Computed values

When LiCaAs (Pnma) is calculated with HSE06, the calculated minimum direct energy gap is 1.79 eV.
Measurements on GeO2 (rutile, P42/mnm) find a band gap of 4.68 eV. When GeO2 (C2/m, #12) is calculated with HSE06, the calculated minimum direct energy gap is 3.79 eV.
We ran r²SCAN on RbTaO3 (rubidium tantalum oxide) (Pm-3m, #221) and found that its calculated minimum direct energy gap is 2.99 eV.
When MgIr2S4 (magnesium iridium sulfide) (Fd-3m, #227) is calculated with HSE06, the calculated minimum direct energy gap is 2.27 eV and the calculated SOC-corrected band gap is 2.26 eV.
When Be2SeTe (Pna2_1, #33) is calculated with HSE06, the calculated minimum direct energy gap is 3.44 eV, the crystallographic density D_x is 4.76 g cm⁻³ and the signed distance to the hull of all other phases (positive above) is 30 meV per atom.
We ran HSE06 on BiS2 (Cmc21) and found that its calculated minimum direct energy gap is 1.70 eV.
When B2Be3N4 (P6_3mc, #186) is calculated with r²SCAN, the calculated minimum direct energy gap is 6.09 eV.
Experimentally, CuGeO3 (Pmma) has a density of 5.1 g/cm³ (300 K). Experimentally, CuGeO3 (dehydrated dioptase type, R-3) has a band gap of 3.47 eV (powder, 300 K, UV-VIS reflectance). We ran HSE06 on CuGeO3 (Pmma, #51) and found that its calculated minimum direct energy gap is 4.18 eV, its crystallographic density D_x is 4.64 g cm⁻³ and its signed distance to the hull of all other phases (positive above) is -34 meV per atom.
We ran HSE06 on LiSc2Ti2N5 (P-1) and found that its calculated minimum direct energy gap is 2.30 eV and its crystallographic density D_x is 4.32 g cm⁻³.
When SrMg2F6 (P-31m) is calculated with HSE06, the calculated minimum direct energy gap is 9.48 eV.
We ran HSE06 on SrFeN2 (strontium iron nitride) (P-1, #2) and found that its calculated minimum direct energy gap is 1.03 eV.
When Ba2ZrNbO6 (barium zirconium niobium oxide) (R-3m, #166) is calculated with HSE06, the calculated minimum direct energy gap is 0.86 eV.